Simulation summary

| crystal | space group | system | functional | remark | result | measured |
|---|---|---|---|---|---|---|
| SnFe3 | Fm-3m, cubic | Fe_{Sn}[0] center, in the tin-rich limit, using a cell of 32 atoms | DFT-r2SCAN | doubtful: it includes the strain energy of another functional's geometry | defect formation energy -1.60 eV | - |
| InAl3P2As2 | Fmm2, orthorhombic | - | DFT-PBEsol | - | hole mass (harmonic mean over directions) 0.241 m_e; energy of mixing from In2PAs and Al2PAs in the P-4m2 structure 2.539 meV/atom | - |
| lithium tantalate (LiTaO3) | Cmcm, orthorhombic | (010) face, film thickness 11.3 Å | DFT-PBEsol | - | surface energy 3.14 J/m2 | - |
| NiCo2TiSi5 | Imm2, orthorhombic | Zr_{Ti} center, on 1 of 4 sublattice sites | PET-OMAD-S (machine-learned potential) | - | substitution energy 0.56 eV | - |
| GeO2 | P6422 | - | rigid-ion Morse (force field) | - | volume 17.1 Å³/atom | GeO2 (P42/mnm): volume = 9.22 Å³/atom (diffraction) |
| indium monoselenide (InSe) | R3m, rhombohedral | nanosheet, 2L | HSE06@PBE | - | ionization energy 6.00 eV | - |
| SnSi3 | R3m, rhombohedral | Al_{Si} center (next to 4 Si), on 1 of 21 sublattice sites | DFT-PBE | - | substitution energy 0.13 eV | - |
| TiZrBa2O6 | Fm-3m, cubic | - | DFT-PBE | - | volume 14.1 Å³/atom | - |
| hafnium silicate (HfSiO4) | Pmn2_1, orthorhombic | (100) face, film thickness 6.0 Å | revPBE | - | ionization energy 6.88 eV | - |
| PdCo | - | (100)-cut slab, film thickness ~8 Å, {110}-oriented with respect to the parent cubic axes, Ir in place of the outermost Pd | DFT (LDA) | - | net moment 1.18 μB/atom | - |
| TaSi3C4 (11-20) | P3m1, trigonal | film thickness 7.8 Å | RPBE | - | calculated band gap 0.00 eV | - |
| Mg2BiSb3O12 | Cmm2 | neutral Mg vacancy (site 1 of 2), 36-atom cell | PBEsol+D3(BJ) | doubtful: the moment doesn't fit the electron count, so bands are partly filled on this k-mesh | net spin moment of the cell 0.986 μB; largest spin moment on one atom 0.377 μB | - |
| SnSb2Se2Te2 | R3m, rhombohedral | nanosheet, 2L | SCAN | doubtful | work function 4.17 eV | - |
| MgZnSSe | P3m1 | - | PBE+D3(BJ) | - | calculated band gap 1.93 eV | - |
| Al2GaIn2AsSb4 | C2, monoclinic | - | PET-OMAD-S (machine-learned potential) | - | shear modulus (Hill average) 24.29 GPa; Young's modulus (Hill average) 62.50 GPa; highest zone-centre vibration of the computed cell 322.1 cm⁻¹; energy of mixing from Ga3Al2AsSb4 and In3Al2AsSb4 in the Imm2 structure 3.090 meV/atom; Poisson's ratio (Hill average) 0.286; Vickers hardness (empirical estimate) 3.669 GPa | - |
| Al2SeS | R3m, rhombohedral | nanosheet, 3L | PBE+D3(BJ) | - | mean distance to the nearest neighbour 2.385 Å; height between the outermost atoms 20.80 Å; mean spacing of the layers 7.990 Å | - |
| platinum disulfide (PtS2) | P-3m1, trigonal | nanosheet, 2L | PBE+D3(BJ) | - | ionization energy 5.51 eV | - |
| SnTiS3Se | P3m1, trigonal | V_{S}[0] center (site 2 of 3), biaxially strained by +1.6% in the (0001) plane, supercell of 24 atoms, pure-element chemical potentials | PBE+D3(BJ) | - | defect formation energy 2.81 eV | - |
| Si2CGe | R3m, rhombohedral | Ga_{Si} center (next to 4 C), on 1 of 16 sublattice sites | DFT-PBE | - | lattice constant a 3.462 Å; lattice constant c 35.86 Å; mean distance from the doped site to its 4 nearest neighbours 2.154 Å; change in volume per atom 1.151 % | - |
| TaVC2 (110) | P4/mmm, tetragonal | film thickness 6.5 Å | DFT-r2SCAN | - | work function 3.73 eV | - |
| Pd2SrGe2 | I4/mmm, tetragonal | La_{Sr} center, on 1 of 5 sublattice sites | DFT-r2SCAN | - | density of states within about 0.4 eV of the Fermi level 0.529 states/eV per atom | - |
| TaNb2N5 | Cmc21 | - | DFT-PBEsol | - | energy of mixing from Ta3N5 and Nb3N5 in the Cmcm structure 2.124 meV/atom; hole mass (harmonic mean over directions) 0.532 m_e | - |
| AlGa3O6 | Cm, monoclinic | Al_{Ga}[0] center (site 1 of 3), 30-atom supercell | HSE06@PBE | - | calculated widest gap near the Fermi level 4.583 eV; calculated gap between filled and empty levels 4.583 eV | Al0.5Ga1.5O3 (alloy, monoclinic beta, C2/m): band gap = 5.15 eV (film, XPS energy loss onset) |
| Ga3AlSc4O12 | R3, rhombohedral | - | SevenNet-l3i5 (machine-learned potential) | - | bulk modulus 185 GPa | - |
| Ti2SiGe (010) | P-6m2, hexagonal | film thickness 5.2 Å | DFT-r2SCAN | doubtful: it includes the strain energy of another functional's geometry | surface energy 1.79 J/m2 | - |
| SnSSe | Imma | (110) surface, 5.3 Å film | DFT-r2SCAN | - | calculated band gap 1.27 eV | SnSSe (alloy, P-3m1): band gap = 1.59 eV (nanostructure, diffuse reflectance) |
| ZnAu | P6_3/mmc, hexagonal | - | PBEsol+D3(BJ) | doubtful: it includes the strain energy of another functional's geometry | energy of formation 0.00 eV/atom | ZnAu (Pm-3m): formation enthalpy = -46.1 kJ/mol (298 K) |
| bct tin (110) | I4/mmm, tetragonal | film thickness 10.3 Å | DFT-PBE | - | work function 4.09 eV | Sn (phase not stated): work function = 4.42 eV (polycrystal, less well substantiated, contact potential difference) |
| ZrHfGe2O8 | I-4m2, tetragonal | Al_{Ge} center (site 1 of 2), on 1 of 6 sublattice sites | DFT-PBEsol | - | substitution energy -0.66 eV | - |
| corundum-type indium oxide (0001) | - | film thickness 4.9 Å | DFT-PBEsol | - | electron affinity 4.57 eV | In2O3 (Ia-3): electron affinity = 4.45 eV |
| AlGaYN3 | Cm, monoclinic | - | DFT-PBE | - | volume 13.6 Å³/atom | - |
| Al2GaPAs2 | Imm2, orthorhombic | V_{Ga}[0] center, 30-atom supercell | DFT-PBE | doubtful: the moment doesn't fit the electron count, so bands are partly filled on this k-mesh | net spin moment of the cell 1.365 μB; largest spin moment on one atom 0.182 μB | - |